Simulation summary

intermetallic W3VMn8 (P3m1) by r2SCAN → cell volume per atom 12.0 Å³/atom
lead tin mercury selenide PbSnHgSe3 (Imm2) by SevenNet-0 (machine-learned potential) → cell volume per atom 27.4 Å³/atom
Mg2La3LuO8 (Amm2) by PBEsol → cell volume per atom 12.9 Å³/atom
Mn3GeTe4 (I-42m) by r2SCAN (remark: not the ground state) → cell volume per atom 33.3 Å³/atom
calcium aluminum gallium selenide Ca2Al3GaSe8 (Pm) by N12 → cell volume per atom 24.5 Å³/atom
TiMn4Al (F-43m), -1.5% biaxial strain in the (111) plane by PBEsol → cell volume per atom 11.8 Å³/atom
Zn4MnSe4Te (I-4) by HSE06 → cell volume per atom 24.8 Å³/atom
C10H16N2O3Te4 (C2/c) by r2SCAN+rVV10 → cell volume per atom 12.8 Å³/atom
calcium gallium oxide Ca2Ga2O5 (Ima2), (001) in-plane biaxial strain of -2% by r2SCAN → cell volume per atom 11.9 Å³/atom
body-centered cubic Ag by LDA → cell volume per atom 16.1 Å³/atom; vs measured: Ag (Fm-3m): volume 17.06 Å³/atom (diffraction)
C4H3As3 (Pc) by r2SCAN+D4 → cell volume per atom 16.8 Å³/atom
A15 V3Pd by r2SCAN → cell volume per atom 13.7 Å³/atom; vs measured: volume 13.96 Å³/atom (diffraction)